Computed values

orthorhombic Cu2GeSe3 (space group Imm2) was studied in r2SCAN meta-GGA, where its lattice constant a equals 3.986 Å, its lattice constant b equals 11.72 Å and its lattice constant c equals 5.538 Å. In experiments on it, a = 11.865, b = 3.953, c = 5.492 Å (polycrystal, powder XRD, on the paper's own axes).